DFT results

* tetragonal AlTa (No. 123): PET-OMAD-S (machine-learned potential) volume 16.3 Å³ per atom
* C14 Laves phase TiFe2 (P63/mmc): MACE-MPA-0 (machine-learned potential) volume 12.9 Å³ per atom; vs measured: volume 13.00 Å³/atom (diffraction)